DFT results

A (110)-oriented surface of fluorite-type strontium difluoride (thickness t = 16.3 Å) was studied in HSE06@PBE, where its electron affinity (EA) equals 0.79 eV.

A (010)-oriented surface of monoclinic copper germanium sulphide (space group Cc) (thickness t = 11.2 Å) was studied in DFT-PBEsol, where its electron affinity (EA) equals 4.62 eV.

A 2D sheet of Sn2SSe3 (space group P21/m) (3-layer slab) was studied in DFT (r2SCAN) (remark: doubtful), where its electron affinity (EA) equals 5.32 eV.

Within r²SCAN+D3(BJ), the (11-20) surface of wurtzite InN (space group P63mc) (7.1 Å film) is found to have an electron affinity (EA) of 4.77 eV. In experiments on InN (P63mc), the electron affinity is 5.8 eV.

Within PBE0, a (11-20)-oriented surface of 4H-zinc(II) sulfide (thickness t = 9.5 Å) is found to have an electron affinity (EA) of 2.69 eV. Experiment gives ZnS (zincblende, F-43m) an electron affinity of 3.9 eV.

Within DFT-PBEsol, a (11-20)-oriented surface of GaAlB2N4 (space group P3m1) (thickness t = 4.3 Å) is found to have an electron affinity (EA) of 3.45 eV.

Within DFT-PBEsol, the point defect As_S in a sheet of Cu2WS4 (copper tungsten sulfide) (12.5% As doping) (remark: doubtful) is found to have an electron affinity (EA) of 5.38 eV.

A 2D sheet of α-germanium(II) sulfide (3-layer slab) was studied in DFT-PBE, where its electron affinity (EA) equals 3.51 eV. Experimentally, GeS (Pnma) has an electron affinity of 4.11 eV (photoemission ionisation energy minus band gap).

The (100) surface of HfO2 (space group P42/nmc) (5.3 Å film) was studied in DFT-PBEsol, where its electron affinity (EA) equals 2.10 eV. Experiment gives HfO2 (phase not stated) an electron affinity of 2.7 eV.

Within DFT (r2SCAN), a 2D sheet of rhombohedral bismuth triselenide (space group R-3m) (2-layer slab) is found to have an electron affinity (EA) of 5.01 eV.

The (0001) surface of Y2O3 (space group R-3c) (7.6 Å film) was studied in DFT-PBE, where its electron affinity (EA) equals 1.35 eV. In the lab, Y2O3 (Ia-3) shows an electron affinity of 1.84 eV.

A 2D sheet of HfPtS4 (space group P2/m) (1 layer thick) was studied in rev-vdW-DF2, where its electron affinity (EA) equals 5.24 eV.